First-principles data

## orthorhombic CrMnO$_{4}$ (space group Cmmm, orthorhombic), -2.25% uniaxial strain along [100]
r2SCAN results
density of electronic states g(E) within roughly 0.2 eV on either side of the Fermi level: 0.204 states/eV per atom
spin polarization P close to the Fermi level: -96.32 %
max. atomic spin moment m$_{s}$: 2.618 Bohr magnetons

## 10H-SiC (space group P3m1, trigonal)
r2SCAN results
mean atomic volume: 10.3 Å3/atom
observed: volume 10.34 Å³/atom (diffraction)

## MgCdSSe (space group R3m), +2.4% uniaxial strain along [0001], other dimensions held
PET-OMat-S (machine-learned potential) results
total energy per atom referenced to zero strain: 3.954 meV/atom
axial stress under uniaxial loading (tensile positive): 1.953 GPa

## rhombohedral Cd$_{6}$SSe$_{5}$ (space group R3, rhombohedral)
PBEsol results
mean atomic volume: 27.5 Å3/atom

## monoclinic InGa$_{7}$P$_{5}$As$_{3}$ (space group Cm, monoclinic)
PBE results
mean atomic volume: 22.6 Å3/atom

## elpasolite Cs$_{2}$NaYCl$_{6}$, at 1 GPa
PET-OMAD-S (machine-learned potential) results
mean atomic volume: 29.0 Å3/atom
observed: Cs2NaYCl6 (Fm-3m) at ambient pressure: volume 30.97 Å³/atom (diffraction)

## monoclinic ScGaN$_{2}$ (space group C2, monoclinic)
PBE results
computed electronic band gap: 1.49 eV

## monoclinic Na$_{4}$Co$_{2}$O$_{5}$ (space group P2$_{1}$/c, monoclinic)
PBE+U results
net magnetic moment μ: 0.00 μB per atom

## trigonal Ge$_{5}$Si$_{3}$ (space group P3m1, trigonal), +1.5% biaxial strain in the (0001) plane, other dimensions held
PET-MAD-S 1.6 (machine-learned potential) results
total energy per atom referenced to zero strain: 5.520 meV/atom
average in-plane stress (tensile positive): 2.621 GPa

## wurtzite GaSb (space group P63mc)
B3LYP results
computed smallest direct gap: 1.156 eV
observed: GaSb (P63mc): band gap 0.84 eV (nanostructure, monochromated valence EELS onset)

## scheelite-type CaWO$_{4}$
PBE results
lattice constant a: 5.296 Å
c-axis lattice parameter: 11.49 Å
ρ$_{calc}$: 5.934 g/cm³
mean NN distance: 1.910 Å
minimum first-shell distance around O: 1.799 Å
longest O–neighbour distance in the first coordination sphere: 1.799 Å
observed: a = 5.25, c = 11.4 Å (scheelite), density 6.12 g/cm³ (293 K)

## monoclinic In$_{3}$GaN$_{4}$ (space group Pm, monoclinic), +1.2% shear strain between [010] and [100]
r2SCAN results
mean NN distance: 2.054 Å
minimum first-shell distance around Ga: 1.951 Å
longest Ga–neighbour distance in the first coordination sphere: 2.040 Å